Calculated properties

When ordered Ta₀.₅Nb₀.₅Mo (P2/m) is calculated with MACE-MPA-0 (machine-learned potential), the E_form is -0.1 eV atom⁻¹. When ordered Mg₀.₅Zn₀.₅O (R-3m) (-0.8% [1-100] uniaxial strain) is calculated with rigid-ion Morse (force field) (remark: without LO-TO splitting), the highest Γ-point phonon frequency is 709 cm^-1. We ran PET-OMAD-S (machine-learned potential) on HgAl2S4 (I-4) and found that its C44 is 30.81 GPa, its highest zone-center phonon frequency of the computed cell is 445.9 cm^-1, its Poisson's ratio (Hill) is 0.263, its longitudinal sound velocity v_l (polycrystalline) is 4.136 km/s, its aggregate shear-wave velocity V_S is 2.346 km/s and its θ_D from the mean sound velocity is 276.8 K. When wurtzite GaN (P63mc) (-2% uniaxial strain along [0001]) is calculated with r2SCANh, the calculated electronic band gap is 3.1 eV. Measurements on unstrained GaN (2H, P63mc) find a band gap of 3.39 eV (300 K). When K2Te (Fm-3m) is calculated with PBE+D3(BJ), the cell volume per atom is 43 Å^3/atom. In the lab, it shows a volume of 45.15 Å³/atom (diffraction). We ran rev-vdW-DF2 on AlBN₂ (Cm) (biaxially strained by +0.5% in the (001) plane) and found that its isotropic shear modulus μ (Hill approximation) is 95.78 GPa, its E_Hill is 249.1 GPa, its strain-induced change in total energy is 0.689 meV atom⁻¹, its mean biaxial stress (tension positive) is 2.539 GPa and its Poisson's ratio (Hill) is 0.300. When the Al-W-Mo-Ni compound AlWMoNi (F-43m) is calculated with LDA, the C44 is 96.03 GPa, the Poisson's ratio (Hill) is 0.373, the longitudinal sound velocity v_l (polycrystalline) is 5.450 km/s, the aggregate shear-wave velocity V_S is 2.454 km/s and the θ_D from the mean sound velocity is 344.2 K. When ordered Cd₀.₅Hg₀.₅S (P3m1) (pressure: 6 GPa) is calculated with PBE0, the calculated minimum direct band gap is 2.104 eV. When ordered Ga₀.₅Al₀.₅N (P3m1) (biaxially strained by +2% in the (11-20) plane) is calculated with SevenNet-0 (machine-learned potential), the strain-induced change in total energy is 9.613 meV atom⁻¹ and the mean biaxial stress (tension positive) is 6.831 GPa. We ran GGA-PBEsol on the Rh-Pt compound RhPt₃ (Pm-3m) and found that its electronic DOS in a window of about ±0.4 eV centered on the Fermi energy is 1.570 states/eV per atom, its isotropic shear modulus μ (Hill approximation) is 97.57 GPa, its E_Hill is 263.3 GPa, its highest zone-center phonon frequency of the computed cell is 210.4 cm^-1, its enthalpy of mixing ΔH_mix with respect to pure Fm-3m platinum and Fm-3m rhodium is -8.453 meV atom⁻¹ and its Poisson's ratio (Hill) is 0.349. Experimentally, RhPt3 (alloy, Fm-3m) has a Young's modulus of 201.3 GPa (compiled from Darling). When hcp Re (P6₃/mmc) (biaxially strained by -1.2% in the (0001) plane) is calculated with r²SCAN (remark: without LO-TO splitting), the highest Γ-point phonon frequency is 124 cm^-1. When the lithium cobalt telluride LiCoTe₂ (R-3m) is calculated with GGA-PBEsol, the crystal density is 6.473 g/cc, the average nearest-neighbor distance ⟨d_NN⟩ is 2.654 angstrom, the cell length a is 3.781 angstrom, the c-axis lattice parameter is 19.95 angstrom and the average distance from the Te site to its 6 nearest neighbors is 2.758 angstrom. When the gallium aluminum nitride Ga₂AlN₃ (I-4m2) is calculated with PBEsol on HSE06 bands + SOC, the hole mobility within the (001) plane at 300 K is 74.23 cm²/(V s), the μ_h (∥ c, 300 K) is 62.35 cm²/(V s), the average hole mobility in the strained plane at 300 K is 74.23 cm²/(V s) and the μ_h,⊥ (⊥ to strained plane, T = 300 K) is 62.35 cm²/(V s). We ran GGA-PBE on the titanium molybdenum nitride TiMoN₂ (P6₃/mmc) and found that its electronic DOS in a window of about ±0.2 eV centered on the Fermi energy is 0.602 states/eV per atom. When the Ta-Ir-Co compound TaIrCo₂ (P4/mmm) is calculated with GGA-PBEsol, the electronic DOS in a window of about ±0.2 eV centered on the Fermi energy is 0.812 states/eV per atom, the mean magnitude of the group velocity on the Fermi surface is 3.121 10⁵ m/s, the isotropic shear modulus μ (Hill approximation) is 164.1 GPa, the E_Hill is 416.0 GPa, the C11 is 462.5 GPa and the C12 is 255.7 GPa. We ran r²SCAN on InAl₂P₂As (P3m1) and found that its harmonic mean of the directional hole effective masses is 0.292 mₑ.